Calculated properties

DFT (PBEsol) gives NbGaO₄ (space group I4̄m2) a volume per atom of 12.1 Å³/atom. Measurements on NbGaO4 (C2) find a volume of 12.59 Å³/atom (diffraction).
DFT (r2SCAN) gives L21 GaCo₂Fe (+2.4% biaxial strain parallel to (001)) a ρ of 8.674 g/cc, an average distance from each atom to its closest neighbor of 2.475 Å, a minimum first-shell distance around Co of 2.475 Å, a distance from Co to its farthest first-shell neighbor of 2.475 Å and an out-of-plane strain ε⊥ for the (001) orientation of -2.536 %.
DFT-LDA predicts that Rh3PtAl4 (space group Pmmm) (at 6 GPa) has a mean density of states in a window of roughly ±0.2 eV centred on EF of 0.257 states/eV per atom.
DFT (r2SCAN) predicts that NiIrMoW (space group Pmmm) has a volume per atom of 14.0 Å³/atom.
DFT (PBEsol) predicts that Ba₄TeSe₃ (space group R3̄m) has an electron effective mass of 0.39 m₀.
PBEsol on HSE06 bands + SOC predicts that B3N2P (space group I-4m2) (at 12 GPa) has a μn (directional avg., T = 300 K) of 600.3 cm²/(V s), a mobility of electrons within the basal plane at T = 300 K of 559.9 cm²/(V s), a μe along c at 300 K of 681.1 cm²/(V s), a μh (300 K, directional average) of 189.6 cm²/(V s), a mobility of holes parallel to the basal plane at T = 300 K of 239.3 cm²/(V s) and a c-axis hole mobility at 300 K of 90.26 cm²/(V s).
DFT (r2SCAN) predicts that ZrYF₆ (space group Fm3̄m) has a calculated VBM–CBM gap of 0.00 eV.
evGW0@r2SCAN predicts that thortveitite-type Ca₂As₂O₇ (space group C2/m) has a calculated direct gap Eg,dir of 7.190 eV.
DFT (PBEsol) predicts that GaNaK₂I₄ (space group P2/m) has a volume per atom of 38.0 Å³/atom.
PBEsol+SOC predicts that PtNi (space group R3̄m) has a magnetic moment per atom of 0.46 μB per atom. As measured, Ni0.5Pt0.5 (alloy, Fm-3m) has a saturation moment per atom of 0.22 μB (average moment per atom).
DFT (PBEsol) predicts that scheelite VScO₄ has a volume per atom of 10.3 Å³/atom. When VScO4 (I41/amd) is measured, the volume is 11.79 Å³/atom (296 K, diffraction).
DFT (r2SCAN) predicts that Cu₃AsS₄ (space group P4̄3m) ([110] axis strained uniaxially by +2%) (remark: doubtful) has a wavenumber of the lowest-lying optical phonon at the Brillouin zone centre (negative if imaginary) of 77.08 cm^-1.